B2 TlBr, structure from r2SCAN with the rVV10 vdW correction by DD-RSH-CAM with spin-orbit coupling => computed least direct gap 2.66 eV [measured: smallest direct gap = 3.02 eV]
orthorhombic Sr$_{2}$Bi$_{2}$O$_{5}$ (strontium bismuth oxide) in Pnma by r²SCAN => computed band gap 2.67 eV
skutterudite IrAs$_{3}$ by RPBE => isotropic shear modulus 82.1 GPa, isotropic Young's modulus 201 GPa, isotropic Poisson's ratio 0.225, elastic constant C11 240 GPa, elastic constant C12 63.1 GPa, elastic constant C13 63.1 GPa
rock-salt YSb in Fm$\bar{3}$m by PET-MAD, Reuss's bound at 300 K, on a structure that the potential relaxed and DFT didn't => bulk modulus 57 GPa [measured: bulk modulus = 66 GPa (NaCl type)]
D8m Mo$_{5}$Si$_{3}$ by BEEF-vdW => volume 14.4 Å³ per atom [measured: volume = 14.17 Å³/atom (diffraction)]
tetragonal ZnMn$_{2}$O$_{4}$ (zinc manganese oxide) in I4$_{1}$/amd by HSE06+D3 => computed least direct gap 3.14 eV [measured: band gap = 1.7 eV (spinel, p-type)]
zinc-blende BAs by revPBE+D3 (remark: of the electrons alone, at long wavelengths) => refractive index 3.11, birefringence 0.000 [measured: refractive index = 3.04 (zincblende, at 908 nm)]
Cd12Ge17B8O58 in P-4, on the r2SCAN structure by G0W0 from r2SCAN => computed least direct gap 4.71 eV